First-principles data

We ran r²SCAN on tetragonal MnPdLiF6 (P4_2nm) and found that its computed E_CBM − E_VBM over the mesh k-points only (may exceed the true Eg, taken as 0 if below 0.1 eV) is 0.21 eV.
When SiPBr (Ima2) is calculated with LDA (remark: doubtful: it relaxed to a cell whose proportions differ from the given one's by over 8%), the cell volume per atom is 24.5 Å³ per atom.
We ran LAK on trigonal EuSiCO (P3m1) and found that its magnetic moment per atom is 1.54 μB per atom.
We ran HSE on orthorhombic Al3BSb2As2 (Pmm2) and found that its computed Eg^dir is 0.594 eV.
We ran SevenNet-l3i5 (machine-learned potential) on Ta3CN2 (Amm2) and found that its cell volume per atom is 11.1 Å³ per atom.
We ran rev-vdW-DF2 on SnGeO2 (P21/m) and found that its ΔHf is -1.31 eV atom⁻¹.
When Mg3Zn5SSe7 (Pm) is calculated with GGA-PBE, the cell volume per atom is 24.3 Å³ per atom.
We ran PET-OMAD-S+D3(BJ) (machine-learned potential) on GaN (gallium mononitride) (+2.4% (10-10) biaxial strain) and found that its strain-induced change in total energy is 14.57 meV atom⁻¹ and its ⟨σ∥⟩ (tension positive) is 8.422 GPa.
We ran GGA-PBEsol on tetragonal ordered Hf0.5Zr0.5GeO4 (I-4) (under uniaxial strain of -1.5% in the [001] direction) and found that its cell volume per atom is 10.3 Å³ per atom.
When C (Fd-3m) is calculated with GGA-PBEsol, the harmonic mean of the directional hole effective masses is 0.341 m_e. As measured, it has a hole mass of 1.1 m_e (diamond, single crystal, effective mass from Hall data, natural p-type, Hall measurements).
We ran GGA-PBEsol on monoclinic ordered Hf0.125Zr0.75Ti0.125N (P2/m) (under uniaxial strain of +3% in the [010] direction) and found that its electronic DOS in a window of about ±0.4 eV centered on the Fermi energy is 0.338 states/eV per atom, its strain-induced change in total energy is 11.06 meV atom⁻¹ and its uniaxial stress (tension positive) is 10.22 GPa.
When rhombohedral MgSiAs2 (magnesium silicon arsenide) (R-3m) (+1% (0001) biaxial strain) is calculated with MACE-MPA-0 (machine-learned potential), the minimum optical phonon frequency ω_min at the Γ point (imaginary modes negative) is 118.2 cm⁻¹.
When TaSi4C5 (Imm2) is calculated with PET-MAD-S 1.6 (machine-learned potential), the ΔHf is -0.17 eV atom⁻¹.
We ran r²SCAN on rock salt lead monotelluride (+2.4% axial strain along [001] at fixed cross-section) and found that its strain-induced change in total energy is 6.472 meV atom⁻¹ and its uniaxial stress (tension positive) is 2.396 GPa.
We ran GGA-PBE on hexagonal PbGaTi6 (P-6m2) (at p = 4 GPa) and found that its relative volume variation is -3.272 %.
We ran MACE-MPA-0 (machine-learned potential) on CdSnGe2O7 (C2) (+1% uniaxial strain along [100]) and found that its strain-induced change in total energy is 0.494 meV atom⁻¹ and its uniaxial stress (tension positive) is 1.180 GPa.
We ran GGA-PBEsol on anti-CdI2-type dititanium monoxide (P-3m1) (+1% (0001) biaxial strain) and found that its unit-cell parameter a is 2.983 Å, its lattice parameter c is 4.694 Å, its mass density is 5.130 g cm⁻³, its average nearest-neighbor distance ⟨dNN⟩ is 2.114 Å, its shortest Ti nearest-neighbour distance is 2.114 Å and its distance from Ti to its farthest first-shell neighbor is 2.114 Å. When unstrained Ti2O (anti-CdI2 type, P-3m1) is measured, a = 2.959 Å (298 K). When unstrained Ti2O (hexagonal, P-3m1) is measured, the density is 5 g/cm³ (X-ray density).
When hexagonal ordered ScGa0.5Al0.5O3 (P-6m2) (at p = 16 GPa) is calculated with RPBE, the electron band mass is 0.63 m_e.
We ran GGA-PBE on monoclinic ordered In0.5Ga0.5AlO3 (Cm) and found that its ΔHf is -2.31 eV atom⁻¹.
We ran r²SCAN on antifluorite dipotassium hexabromorhenate (Fm-3m) (+2.4% (001) biaxial strain) (remark: not the ground state) and found that its magnetic moment per atom is 0.33 μB per atom.
We ran GGA-PBEsol on monoclinic HfSiO4 (hafnium(IV) silicate) (P2) (remark: doubtful) and found that its harmonic mean of the directional hole effective masses is 2.984 m_e.
We ran GW (G0W0@PBE) on zinc blende aluminum monophosphide (F-43m) (under uniaxial strain of -3% in the [110] direction) and found that its computed Eg^dir is 3.980 eV. Experiment gives unstrained AlP (F-43m) a smallest direct gap of 3.6 eV (298 K).
We ran SevenNet-l3i5 (machine-learned potential) on hexagonal SnCdSc4C2 (P-6m2) and found that its minimum optical phonon frequency ω_min at the Γ point (imaginary modes negative) is 52.14 cm⁻¹.
We ran SevenNet-0 (machine-learned potential) on tetragonal NiCuSrAs2 (I-4m2) (under uniaxial strain of +1.5% in the [100] direction) and found that its cell volume per atom is 18.8 Å³ per atom.
We ran GGA-PBEsol on antiperovskite Sr3PbO (Pm-3m) and found that its cell volume per atom is 26.8 Å³ per atom. Measurements on it find a volume of 27.32 Å³/atom (diffraction).
We ran PBE+U on BaLa3Ni2O8 (Amm2) and found that its ΔHf is -2.86 eV atom⁻¹.
When trigonal Ca2NCl (calcium nitride chloride) (P-3m1) is calculated with GGA-PBE, the ΔHf is -1.53 eV atom⁻¹.
When trigonal PbTiCSn (P3m1) is calculated with GGA-PBEsol, the computed band-gap energy is 0.00 eV.
When monoclinic AlVNa2O4 (C2/m) (↑↓↑↓ spin stacking of (001) planes) is calculated with GGA-PBE, the magnetic moment per atom is 0.00 μB per atom.
We ran GGA-PBEsol on cubic Te (tellurium) (Pm-3m) and found that its unit-cell parameter a is 3.144 Å, its mass density is 6.818 g cm⁻³, its average nearest-neighbor distance ⟨dNN⟩ is 3.144 Å, its shortest Te nearest-neighbour distance is 3.144 Å and its distance from Te to its farthest first-shell neighbor is 3.144 Å. As measured, Te (hexagonal A8, P3121) has a density of 6.235 g/cm³ (X-ray).
When cubic AlOs2Nb (Fm-3m) is calculated with GGA-PBEsol (remark: without LO-TO splitting), the highest optical phonon frequency at Γ is 314 cm⁻¹.
We ran GGA-PBEsol on orthorhombic SrI2 (strontium diiodide) (Pnma) (under uniaxial strain of +0.75% in the [100] direction) and found that its computed band-gap energy is 3.56 eV.